DFT results

Na3As-type Na3P was studied in hybrid DFT (HSE06), where its calculated min. direct gap equals 1.16 eV.
Cs2RbTlBr6 (cesium rubidium thallium bromide) in Fm-3m was studied in hybrid DFT (HSE06), where its calculated energy band gap equals 2.8 eV.
CsKFe4O7 (cesium potassium iron oxide) in P312 was studied in DFT (r2SCAN), where its crystallographic density Dx equals 5.05 g cm⁻³, its energy relative to competing phases equals 56 meV atom⁻¹ and its cohesive energy per atom equals 4.78 eV/atom.
Within DFT (r2SCAN), LiTaWO6 (lithium tantalum tungsten oxide) in Immm is found to have a crystallographic density Dx of 6.63 g cm⁻³, an energy relative to competing phases of 89 meV atom⁻¹ and a cohesive energy per atom of 6.42 eV/atom.
PbHfO4 (lead hafnium oxide) in I41/a was studied in HSE06+D3, where its V/N equals 12 Å³/atom.
Within rev-vdW-DF2, demicheleite-(Cl) (BiSCl) is found to have a V/N of 26 Å³/atom. Experimentally, it has a volume of 25.33 Å³/atom (diffraction).
Within DFT (r2SCAN), Fe4MnB2P in I4/mcm is found to have a V/N of 10 Å³/atom.
Within DFT-PBE, Fe6Si2P in P-62m is found to have a formation energy per atom of -0.4 eV/atom.
Within hybrid DFT (HSE06), FeCrO3 (iron chromium oxide) in R3c is found to have a calculated energy band gap of 3.4 eV. As measured, FeCrO3 (alloy, R-3c) has a band gap of 1.67 eV (diffuse reflectance at room temperature).
Tl2PdF6 (thallium palladium fluoride) in Fm-3m was studied in DFT (r2SCAN), where its V/N equals 17 Å³/atom.
Within DFT (r2SCAN), NiF4 (nickel fluoride) in C2/m is found to have a V/N of 12 Å³/atom.
FeLiSi2O6 in C2/c was studied in DFT-PBE, where its maximum local moment m_max equals 3.72 μ_B, its volume magnetization μ0M equals 0.00 T and its energy of the lowest non-ferromagnetic order relative to the ferromagnetic state equals -35 meV per magnetic atom.
Within DFT (r2SCAN), Ba2TaMoO6 (barium tantalum molybdenum oxide) in P42/mmc is found to have a V/N of 14 Å³/atom.
Within r²SCAN+U, Ba3FeO5 in Pnma is found to have a formation energy per atom of -2.5 eV/atom.
Within DFT (r2SCAN), BaCa2Lu2O6 (barium calcium lutetium oxide) in Cmcm is found to have a crystallographic density Dx of 6.84 g cm⁻³, an energy relative to competing phases of 30 meV atom⁻¹ and a cohesive energy per atom of 6.32 eV/atom.
Fe2VO5 (iron vanadium oxide) in P4122 was studied in r²SCAN+U, where its calculated energy band gap equals 0.9 eV.